Calculated properties

Task: estimate the HSE06 result for delta-VPO₅ (+2% uniaxial strain along [001], other dimensions held).
Answer: calculated energy gap 3.35 eV

Q: What does HSE06 give for Sn₂Ge₅Se₇ [R3̄m, rhombohedral] (+3% biaxial strain in the (0001) plane)?
A: The calculated energy gap is 0.00 eV.

Task: estimate the rMS-RPBEl result for Bi₂InAg₂ [P2₁/m, monoclinic].
Answer: calculated energy gap 0.00 eV

Q: What does HSEsol give for Al₆InSb₇ [R3, rhombohedral]?
A: The calculated energy gap is 1.70 eV.

Q: What does HSE06 give for La2ScInO6 [P21/c] (at 6 GPa)?
A: The calculated energy gap is 5.53 eV.

Task: estimate the HSE06 result for BaNb2O6 [Pmma].
Answer: calculated energy gap 3.22 eV
In the lab, BaNb2O6 (C2221) shows a band gap of 3.84 eV (powder, diffuse reflectance).

Task: estimate the HSE06 result for Rh₆Ru₂Cr [C2/m, monoclinic] (+2.4% biaxial strain in the (001) plane).
Answer: calculated energy gap 0.00 eV

Task: estimate the HSE06 result for KNbO3 [P4mm].
Answer: calculated energy gap 2.95 eV

Q: What does vdW-DF-cx give for AlGaS2Se [Cmc21] (-0.8% biaxial strain in the (010) plane)?
A: The calculated energy gap is 2.38 eV.

Q: What does r2SCAN give for RbKNaAs [P63mc]?
A: The calculated energy gap is 0.55 eV.

Task: estimate the HSE06 result for SnSeTe [I2₁2₁2₁, orthorhombic] (on the lattice of GeSeTe).
Answer: calculated energy gap 1.28 eV

Task: estimate the LAK result for Ta₂Sn₂SSe₇ [P3m1, trigonal] (+1.6% biaxial strain in the (0001) plane).
Answer: calculated energy gap 0.00 eV

Q: What does GW (G₀W₀@r2SCAN) give for C10H8N2S2 [P21/c] (at 1 GPa)?
A: The calculated energy gap is 4.63 eV.

Q: What does HSE06 give for Sr3MgFe2O9 [P-3m1] (-3% biaxial strain in the (0001) plane)?
A: The calculated energy gap is 1.32 eV.

Task: estimate the GW (G₀W₀@r2SCAN) result for Sc₂O₃ [Pbca, orthorhombic] (+2.4% biaxial strain in the (100) plane).
Answer: calculated energy gap 6.21 eV
When unstrained Sc2O3 (cubic, Ia-3) is measured, the band gap is 6.0 eV.

Q: What does r2SCAN0 give for ZnMgSeTe [Cc, monoclinic]?
A: The calculated energy gap is 3.75 eV.

Task: estimate the HSE06 result for Ga₄PdCo₂Ir [C2/m, monoclinic] (R-3m order).
Answer: calculated energy gap 0.00 eV

Task: estimate the r2SCAN result for Zn₄Pd [Immm, orthorhombic].
Answer: calculated energy gap 0.00 eV

Task: estimate the rev-vdW-DF2 result for Sb₂O₃ [C2/m, monoclinic].
Answer: calculated energy gap 1.19 eV
Experimentally, Sb2O3 (Fd-3m) has an optical gap of 4.0 eV (roughly, for indirect transitions, at an unstated temperature, by optical measurements).

Q: What does revPBE0 give for C2N4O4Se3 [C2/c]?
A: The calculated energy gap is 2.56 eV.

Task: estimate the PBE0 result for Cs2RbTl3I6 [C2/m] (-3.6% biaxial strain in the (001) plane).
Answer: calculated energy gap 4.61 eV

Task: estimate the HISS result for Ni₄PtFeMn₄ [P4mm, tetragonal] (+0.8% biaxial strain in the (001) plane).
Answer: calculated energy gap 0.00 eV

Q: What does AK13 give for Mg2SeTe [Cm] (Cm order)?
A: The calculated energy gap is 4.29 eV.

Task: estimate the HSE06 result for NiCo₃Ca₂Si₄ [C222, orthorhombic].
Answer: calculated energy gap 0.00 eV

Task: estimate the optB88-vdW result for Se [Cmme, orthorhombic] (at 3 GPa).
Answer: calculated energy gap 0.00 eV
When Se (grey selenium) at ambient pressure is measured, the band gap is 1.8 eV (300 K).

Q: What does PBEsol give for FeMnLu₃Sb₃O₁₄ [R3̄m, rhombohedral] (remark: not the ground state)?
A: The calculated energy gap is 0.00 eV.

Task: estimate the HSE06 result for HgZn₅Se₃Te₃ [P3m1, trigonal] (at 1.5 GPa).
Answer: calculated energy gap 1.29 eV

Q: What does r2SCAN-L give for MnMoWV [P4₂/mmc, tetragonal]?
A: The calculated energy gap is 0.00 eV.

Task: estimate the HSE06 result for Ru₂MoTi₃ [P4/mmm, tetragonal].
Answer: calculated energy gap 0.00 eV

Task: estimate the HSE12 result for Mg₅TiZr₄ [P4/mmm, tetragonal].
Answer: calculated energy gap 0.00 eV

Q: What does HSE06 give for CaSrTe₄ [P4/nbm, tetragonal] (-0.8% uniaxial strain along [110])?
A: The calculated energy gap is 0.72 eV.

Task: estimate the HSE06 result for MnTiVS4 [Cm].
Answer: calculated energy gap 0.00 eV